Calculated properties

Crystal, Symmetry, Theory, Result, lab value
CoAg2F6, "P42/mnm, no. 136", r2SCAN+U, DOS at the Fermi level 0.40 per eV per atom, -
Ag3Sr4Li, "Pmm2, no. 25", r²SCAN, electron occupation of the 4d subshell per silver atom 9.9; centroid of the occupied Ag 4d PDOS (E_F = 0) -4.97 eV, -
Al5Ga3Sr2, "Ibam, no. 72", r²SCAN, ε_2^inter(3 eV) 21; ε_2^inter(5 eV) 4.3, -
Sn2CuNi, "P-3m1, no. 164", r²SCAN, 3d-projected local density of states at the Fermi level per eV per nickel atom 0.44; 3d-projected local density of states at the Fermi level per eV per copper atom 0.11; 5s-projected local density of states at the Fermi level per eV per tin atom 0.055; 5p-projected local density of states at the Fermi level per eV per tin atom 0.36, -
CuKTe, "P-6m2, no. 187", r2SCAN+rVV10, atomic volume 28.1 Å3/atom, CuKTe (P63/mmc): volume = 28.57 Å³/atom (diffraction)
Sn2RhSr, "Cmcm, no. 63", r²SCAN, DOS(E_F) (with SOC) 0.49 per eV per atom, -
Ga2AgY5, "I4/mcm, no. 140", r²SCAN, absorption cross section per unit volume of a small sphere in water from 400 to 700 nm 31 μm²/μm³; absorption cross section per unit volume of a small sphere in water from 700 to 1350 nm 5.1 μm²/μm³, -
K3Dy3PaS8, R-3m, r2SCAN+rVV10, electron density-of-states effective mass 0.78 mₑ; effective density of states in the conduction band at room temperature 1.7e+19 cm^-3; energy offset of the next same-spin conduction band 0.13 eV; density of states effective mass of holes 16 mₑ; N_v at room temperature 1.7e+21 cm^-3; splitting between the top valence band and the next same-spin band 2.26 eV, -